Calculated properties

HSE predicts that monoclinic Cu2SiS3 in Cc has a theoretical energy gap of 2.5 eV. When Cu2SiS3 (Cc) is measured, the band gap is 2.56 eV (powder).